SevenNet-l3i5 (machine-learned potential) run on vanadium cobalt silicide (VCoSi) (space group F-43m) finished: atomic volume = 13 Å³/atom; vs experiment: VCoSi (Pnma): volume = 12.23 Å³/atom (293 K, diffraction)
DFT (r2SCAN) run on bismuth niobium oxide (BiNbO4) (space group P-4m2) (remark: doubtful) finished: electron effective mass = 0.73 m0
MACE-MPA-0 (machine-learned potential) run on ordered Sc0.8Al0.2N (space group Immm), +1.5% biaxial strain in the (001) plane finished: atomic volume = 11 Å³/atom
DFT (LDA) run on Ni-Cu compound NiCu3 (space group Cmmm) finished: mean density of states in a window of roughly ±0.2 eV centred on E_F = 0.501 states/eV per atom, mean Fermi velocity ⟨v_F⟩ = 4.965 10⁵ m/s
DFT-PBE run on InGaPSb (space group Pmm2), +2.4% biaxial strain in the (100) plane finished: total energy per atom referenced to zero strain = 10.82 meV atom⁻¹, mean in-plane normal stress in the tension-positive convention = 2.532 GPa
vdW-DF-C09 run on ordered Mg0.5Zn0.5O (space group P3m1), P3m1 order with 17% unlike pairs (remark: doubtful: it includes the strain energy of another functional's geometry) finished: energy per atom referenced to the P3m1-ordered phase with 33% unlike pairs = 2.573 meV atom⁻¹
DFT-PBE run on Ca3In2As4 (space group Pnnm), -3% biaxial strain in the (010) plane finished: calculated electronic band gap = 0.3 eV
WC run on ordered Cd0.25Zn0.75O, nanosheet finished: calculated electronic band gap = 1.3 eV
r2SCAN+D3(BJ) run on ordered W0.5Mo0.5S1.5Se0.5 (space group Cm), +1.5% biaxial strain in the (100) plane finished: longest W–X distance (X = first-shell neighbor) = 2.533 Å, out-of-plane strain normal to (100) = -0.813 %
PET-OMat-S (machine-learned potential) run on Cd3S2Se (space group P-3m1), +0.5% biaxial strain in the (10-10) plane finished: atomic volume = 22 Å³/atom
DFT-PBEsol run on niobium arsenide (NbAs) (space group I4_1md), on the lattice of NbP finished: VRH shear modulus G = 106.8 GPa, E_VRH = 282.7 GPa, second-order elastic constant C11 = 411.0 GPa, second-order elastic constant C12 = 243.7 GPa, second-order elastic constant C13 = 200.3 GPa, second-order elastic constant C33 = 327.3 GPa
DFT-PBE run on RbLaMn4As4 (space group C2/m), +4.5% shear strain between [010] and [001] finished: mean nearest-neighbour distance = 2.634 Å, min. La–1NN distance = 3.187 Å, longest La–X distance (X = first-shell neighbor) = 4.052 Å
DFT (LDA) run on Fe-Co-Ni compound Fe4Co3Ni (space group Cmmm) finished: mean density of states in a window of roughly ±0.2 eV centred on E_F = 0.927 states/eV per atom, near-E_F spin polarization = -59.30 %, maximum site-projected spin moment = 2.621 Bohr magnetons
LDA (VWN) run on 2H-WS2 finished: m_h* (harmonic average over directions) = 0.682 m0; vs experiment: WS2 (single layer, P63/mmc): hole mass = 0.39 m_e (monolayer, film, 300 K, parabolic fit of ARPES bands)
DFT (r2SCAN) run on zinc-blende SiGe (space group F-43m), +1% biaxial strain in the (001) plane finished: atomic volume = 22 Å³/atom
DFT-PBEsol run on In3SbS3 (space group R3c) finished: crystal density = 5.414 g/cc, mean nearest-neighbour distance = 2.620 Å, cell length a = 11.25 Å, c lattice constant = 9.441 Å, average distance from the In site to its 3 nearest neighbors = 2.597 Å